## L12-ordered Au3Cu, under uniaxial strain of -3% in the [111] direction
PBEsol results
average volume per atom: 15.6 A^3/atom
expt.: unstrained Au3Cu (Pm-3m): volume = 17.07 Å³/atom (diffraction)

## LuIn2S4 (Imma)
PET-MAD-S 1.6 (machine-learned potential) results
bulk elastic modulus: 60 GPa

## ordered Si0.5Ge0.5 (P63mc, no. 186), (10-10) biaxial strain, ε∥ = +1%, ε⊥ = 0
LDA results
remark: without LO-TO splitting
highest optical phonon frequency at Γ: 408 cm⁻¹
expt.: Si0.5Ge0.5 (diamond-type random alloy, Fd-3m): highest zone-centre phonon = 490 cm⁻¹ (film, 300 K, Raman scattering)

## Cd3Hg2Zn2Se7 (R3m, no. 160)
PBEsol results
ΔEf: -0.47 eV per atom

## Sn6S3Te2Se (Cm, no. 8)
PBEsol results
ΔEf: -0.39 eV per atom

## TiAuZn (P63/mmc)
PBEsol results
intrinsic resistivity at 300 K: 31.2 μΩ cm

## NaRuO3 (R-3c, no. 167)
r2SCAN results
magnetization M: 0.00 Bohr magnetons per atom

## NiC2N2SeS (Cm)
HSE06 results
magnetization M: 0.29 Bohr magnetons per atom

## HgZnTe2 (I-42d)
r2SCAN results
mass density: 6.812 g/cm3
mean nearest-neighbour distance: 2.699 angstrom
cell parameter a: 6.352 angstrom
unit cell dimension c: 12.60 angstrom
average Hg-site bond length (4 nearest neighbors): 2.840 angstrom

## CsRbCaI4 (I4mm, no. 107)
r2SCAN results
⟨ε∞⟩: 2.914
isotropically averaged refractive index n(λ → ∞): 1.707
birefringence n∥ − n⊥ relative to the optic axis: -0.009

## ZrAu (P4/nmm, no. 129)
r2SCAN results
ΔEf: -0.61 eV per atom

## scheelite-type ZrSiO4
PET-OMAD-S (machine-learned potential) results
average volume per atom: 9.8 A^3/atom
expt.: volume = 10.09 Å³/atom (diffraction)

## SrCu5 (F-43m)
MACE-MPA-0 (machine-learned potential) results
largest normal-mode wavenumber at the simulation cell's Brillouin-zone center: 226.1 cm⁻¹

## Rb2YScSe3S (Pm, no. 6)
SevenNet-0 (machine-learned potential) results
average volume per atom: 29.0 A^3/atom

## MgZn2As2 (P-3m1)
PET-OMat-S (machine-learned potential) results
GH: 25.10 GPa
modulus of elasticity (Hill average): 65.30 GPa
single-crystal elastic constant C11: 104.6 GPa
single-crystal elastic constant C12: 39.59 GPa
single-crystal elastic constant C13: 27.89 GPa
single-crystal elastic constant C33: 94.35 GPa

## K2CdBr2Cl2 (C2/m, no. 12), (001) biaxial strain, ε∥ = -2.25%, ε⊥ = 0
HSE06 results
remark: without LO-TO splitting
highest optical phonon frequency at Γ: 237 cm⁻¹